First-principles data

With PBEsol+DMFT at 600 K with U = 6.5 eV, paramagnetic, we obtain for FeLa2O2S2 in Ibam, #72 (u: 6.5, double counting: following, kelvin: 600) a paramagnet's gap by DMFT of 0.9 eV, a paramagnet's largest lasting local moment along one axis by DMFT of 3.7 μB and a largest instantaneous local moment along one axis by DMFT of 3.71 μB. With DFT (PBE), we obtain for B3LuO6 in P63/mmc, #194 a theoretical band gap of 4.18 eV. Calculations on LuBiSe3 in C2/m with r²SCAN+rVV10 yield a formation energy of -1.21 eV per atom. With HSE06 hybrid DFT, we obtain for CaFeO3 in P21/c a formation energy of -2.06 eV per atom. Experimentally, O2Sn (cassiterite, P42/mnm) has a density of 6.992 g/cm³ (299 K, X-ray diffraction). Experimentally, O2Sn (rutile, P42/mnm) has a band gap of 3.8 eV (powder, UV-vis-NIR diffuse reflectance). Calculations on O2Sn in Imm2, #44 with HSE06 hybrid DFT yield a theoretical least direct gap of 1.49 eV and a density of 6.72 g/cm³. Calculations on C2LaLiN4 in P21/m, #11 with r2SCAN meta-GGA yield an electronic permittivity of 3.89, a lowest optical vibration at Γ of 74 cm⁻¹ and a highest vibration at Γ, with the longitudinal shift of 2226 cm⁻¹. With r2SCAN meta-GGA, we obtain for CoGe3Li2 in P63/mmc, #194 a density of 5.36 g/cm³, an energy above competing phases of 69 meV/atom, a cohesive energy of 3.42 eV/atom and a states at Fermi level of 0.30 per eV per atom. With r2SCAN meta-GGA, we obtain for B2Fe3Zn in C2/m, #12 (remark: the magnetic order is undecided) a largest atomic moment of 2.26 μB, a magnetisation of 0.00 T, a size of the spin polarisation at Fermi level of 0.0 % and a lead of parallel spins over the best other order of -3 meV per magnetic atom.